First-principles data

[r2SCAN meta-GGA] AlB2-type MgB₂: density of states within about 0.2 eV of the Fermi level = 0.218 states/eV per atom, mean Fermi velocity = 8.775 10⁵ m/s, Drude plasma energy (mean over directions) = 7.097 eV, Drude plasma energy (in the basal plane) = 7.271 eV, Drude plasma energy (along c) = 6.736 eV, resistivity times mean free path, ρλ (mean over directions) = 9.296 10⁻¹⁶ Ω m²; vs expt.: plasma energy = 6.3 eV (roughly, along c, from the spectral weight below 1.7 eV, at room temperature, by ellipsometry and reflectivity, on a single crystal), plasma energy = 6.3 eV (in the basal plane, 295 K, ellipsometry and reflectivity)
[DFT (PBEsol)] LiGaGe (P63mc) (remark: doubtful): density of states within about 0.2 eV of the Fermi level = 0.079 states/eV per atom